Calculated properties

## HfTiN<sub>2</sub> in P4/mmm
PET-OMAD-S (machine-learned potential) results
lowest optical phonon at the zone centre (negative if imaginary): 206.6 cm⁻¹

## strontium hydride (SrH<sub>2</sub>) in Fm-3m
PET-OMAD-S (machine-learned potential) results
volume: 16.1 Å³ per atom
lab value: SrH2 (Pnma): volume = 14.93 Å³/atom (293 K, diffraction)

## Nd<sub>2</sub>VB<sub>2</sub> in Pnma
DFT-PBE results
formation energy: 0.21 eV per atom

## monoclinic HfO2 in P21/c, -2.25% biaxial strain in the (001) plane
DFT-PBEsol results
energy relative to the unstrained cell: 16.51 meV/atom
mean in-plane stress, positive in tension: -10.30 GPa

## tin(IV) selenide (SnSe<sub>2</sub>), two-dimensional crystal
DFT (r2SCAN) results
calculated band gap: 1.14 eV

## In<sub>3</sub>Al<sub>2</sub>As<sub>2</sub>Sb<sub>3</sub> in Imm2
DFT-PBE results
formation energy: -0.19 eV per atom

## GaAl<sub>5</sub>P<sub>3</sub>As<sub>3</sub> in P3m1, -1% biaxial strain in the (0001) plane
r2SCAN+rVV10 results
hole mass (harmonic mean over directions): 0.325 m_e

## hexagonal zinc sulphide, -2% biaxial strain in the (0001) plane
PET-OMat-S (machine-learned potential) results
energy relative to the unstrained cell: 7.540 meV/atom
mean in-plane stress, positive in tension: -3.023 GPa

## Gd<sub>2</sub>AgGa<sub>2</sub>Al<sub>5</sub> in P4mm
PBE+U results
largest spin moment on one atom: 6.940 μB

## Ag<sub>9</sub>InGeBi in P3m1
AM05 results
calculated band gap: 0.00 eV

## MgOsO<sub>3</sub> in R-3
DFT-PBE results
density of states within about 0.2 eV of the Fermi level: 0.450 states/eV per atom
largest spin moment on one atom: 0.836 μB

## 3R-MoSSe
PBE+D3(BJ) results
static dielectric constant: 14.4

## TiVO<sub>4</sub> in C2/c
SevenNet-0 (machine-learned potential) results
shear modulus (Hill average): 52.37 GPa
Young's modulus (Hill average): 143.2 GPa
highest zone-centre vibration of the computed cell: 706.4 cm⁻¹
energy relative to the Pmn21 order: 2.810 meV/atom
Poisson's ratio (Hill average): 0.367
longitudinal speed of sound in a polycrystal: 7.651 km/s

## CdMnSe<sub>2</sub> in Cm
DFT-PBEsol results
volume: 25.8 Å³ per atom

## SnGeO<sub>3</sub> in C2/m, +1.5% biaxial strain in the (001) plane, other dimensions held
r2SCAN+D3(BJ) results
calculated smallest direct gap: 1.320 eV

## HfZrSnGeO<sub>8</sub> in Pm, -0.5% uniaxial strain along [001]
DFT-PBEsol results
lattice constant a: 4.725 Å
lattice constant b: 3.155 Å
lattice constant c: 9.394 Å
density: 6.985 g/cm³
mean distance to the nearest neighbour: 1.997 Å
shortest distance from Hf to its first shell of neighbours: 2.053 Å

## CaBiS<sub>2</sub>F in P4/nmm, on the lattice of SrBiS2F
PBE0@PBE results
remark: doubtful: the k-points may have missed a band edge, or a crossing of bands
calculated band gap: 1.87 eV

## Ge8S3Se2Te3 in C2/m
DFT-PBEsol results
volume: 22.1 Å³ per atom

## In<sub>2</sub>Ga<sub>3</sub>Al<sub>3</sub>N<sub>8</sub> in Cm, +1.5% uniaxial strain along [001], other dimensions held
DFT-PBE results
mean distance to the nearest neighbour: 1.956 Å
shortest distance from In to its first shell of neighbours: 2.114 Å
longest distance from In to its first shell of neighbours: 2.168 Å

## chromium antimonide (CrSb) in P6<sub>3</sub>/mmc, started as wurtzite
revPBE results
magnetic moment: 1.53 μB per atom

## Ge<sub>3</sub>Si<sub>3</sub>N<sub>8</sub> in R3, -0.5% biaxial strain in the (0001) plane
DFT-PBE results
strain normal to the (0001) plane: 0.237 %

## Hf<sub>2</sub>N<sub>2</sub>O in C2/c, -3% biaxial strain in the (001) plane, other dimensions held
hybrid DFT (HSE06) results
calculated smallest direct gap: 3.265 eV

## LuAl3O6 in R3
SCAN results
electron effective mass: 0.42 electron masses

## Ag<sub>4</sub>Mn<sub>2</sub>O<sub>5</sub> in Fddd
DFT (r2SCAN) results
largest spin moment on one atom: 3.650 μB